Calculations on C2Cl4N3P in Cmcm (at 1 GPa) with HSE06+D3 yield a mean atomic volume of 19 Å³ per atom.
Calculations on monoclinic Cu2AgNi in P2/m (biaxially strained by +2% in the (100) plane) with LDA yield a mean atomic volume of 12 Å³ per atom.
With GGA-PBEsol, we obtain for orthorhombic Ru3WZr2Si3 in Amm2 (biaxially strained by +1.5% in the (001) plane) a mean atomic volume of 15 Å³ per atom.
With GGA-PBEsol, we obtain for monoclinic In2SrBa2As4 in C2/m a mean atomic volume of 29 Å³ per atom.
With GGA-PBEsol, we obtain for orthorhombic Pb3SeTe2 in Cmmm (at 8 GPa) a mean atomic volume of 25 Å³ per atom.
Calculations on Nb3S2 in I4/mmm with optB88-vdW yield a mean atomic volume of 18 Å³ per atom.
Calculations on tetragonal Sn3Pb5 in P4/mmm with GGA-PBEsol yield a mean atomic volume of 29 Å³ per atom.
With PET-OMat-S (machine-learned potential), we obtain for RbIn2GaI4 in P2/m a mean atomic volume of 44 Å³ per atom.
With r²SCAN, we obtain for trigonal Al5InP3Sb3 in P3m1 (biaxially strained by +0.8% in the (0001) plane) a mean atomic volume of 26 Å³ per atom.
Calculations on TiGa7 in Fm-3m (-1% biaxial strain in the (001) plane) with HSEsol yield a mean atomic volume of 16 Å³ per atom.
With GGA-PBEsol, we obtain for monoclinic AuNaTe2 in C2/m (biaxially strained by -1% in the (001) plane) a mean atomic volume of 31 Å³ per atom.
With GGA-PBEsol, we obtain for TaNbO4 in Pmn21 (at 20 GPa) a mean atomic volume of 11 Å³ per atom.
Calculations on wolframite InTaO4 in P2/c (+0.5% biaxial strain in the (001) plane) with GGA-PBEsol yield a mean atomic volume of 12 Å³ per atom. As measured, unstrained InTaO4 (P2/c) has a volume of 11.98 Å³/atom (diffraction).
Calculations on monoclinic C3H6MoN2O6 in P2_1/m (at 3 GPa) with r2SCAN+rVV10 yield a mean atomic volume of 9 Å³ per atom. As measured, C3H6MoN2O6 (P21/m) at ambient pressure has a volume of 10.82 Å³/atom (173 K, diffraction).
Calculations on CdHg2S2Se in R3m (-1.5% biaxial strain in the (0001) plane) with HSE yield a mean atomic volume of 27 Å³ per atom.
Calculations on orthorhombic CuMnZr2 in Immm (biaxially strained by +3% in the (001) plane) with SG4 yield a mean atomic volume of 17 Å³ per atom.
Calculations on BaSrHf2O6 in Fm-3m with SevenNet-l3i5 (machine-learned potential) yield a mean atomic volume of 15 Å³ per atom.
With r2SCAN+D3(BJ), we obtain for C34H54Se2 in P-1 (remark: doubtful: the cell isn't fully relaxed) a mean atomic volume of 8 Å³ per atom.
With r²SCAN, we obtain for trigonal Pt7Ru2 in P-31m a mean atomic volume of 15 Å³ per atom.
With optPBE-vdW, we obtain for Y3CoZn2 in P4/mmm (at 3 GPa) a mean atomic volume of 21 Å³ per atom.
Calculations on PuZn2 in P6/mmm with SevenNet-l3i5 (machine-learned potential) (remark: doubtful: it relaxed to a cell whose proportions differ from the given one's by over 8%) yield a mean atomic volume of 19 Å³ per atom. Experimentally, PuZn2 (Fd-3m) has a volume of 19.47 Å³/atom (diffraction).
With MACE-MPA-0 (machine-learned potential), we obtain for orthorhombic Ru3CoMn2Ca3Sb6 in F222 a mean atomic volume of 21 Å³ per atom.
With GGA-PBEsol, we obtain for LaAuIn5 in P4/mmm a mean atomic volume of 25 Å³ per atom.
Calculations on GaSb3S3Te3 in Pm with rev-vdW-DF2 yield a mean atomic volume of 28 Å³ per atom.
With r2SCAN+D3(BJ), we obtain for AgBiSb2Te4 in Pmmm a mean atomic volume of 30 Å³ per atom.
With PET-OMat-S+D3(BJ) (machine-learned potential), we obtain for rhombohedral La2GeI2 in R-3m (at 2 GPa) a mean atomic volume of 34 Å³ per atom. In the lab, La2GeI2 (R-3m) at ambient pressure shows a volume of 37.51 Å³/atom (diffraction).
With EAM (force field), we obtain for tetragonal AlCo4Ti5 in P4/mmm (remark: doubtful: it relaxed to a cell whose proportions differ from the given one's by over 8%) a mean atomic volume of 15 Å³ per atom.
Calculations on orthorhombic Nb7C2N5 in Immm (29% unlike-species pairs, Immm ordering) with r²SCAN yield a mean atomic volume of 11 Å³ per atom.
With PET-OMAD-S+D3(BJ) (machine-learned potential), we obtain for 36H-SiC in P3m1 (biaxially strained by +1% in the (0001) plane) a mean atomic volume of 10 Å³ per atom. When unstrained SiC (P3m1) is measured, the volume is 10.33 Å³/atom (diffraction).
With PET-OMAD-S (machine-learned potential), we obtain for wollastonite-type CaGeO3 a mean atomic volume of 14 Å³ per atom. Experimentally, it has a volume of 14.31 Å³/atom (diffraction).
With rigid-ion Morse (force field), we obtain for cubic Ni2SiO4 in Fd-3m (under uniaxial strain of -1.5% in the [111] direction) a mean atomic volume of 9 Å³ per atom. As measured, unstrained Ni2SiO4 (Fd-3m) has a volume of 9.30 Å³/atom (293 K, diffraction).
Calculations on trigonal RuCs2F6 in P-3m1 with GGA-PBEsol yield a mean atomic volume of 18 Å³ per atom.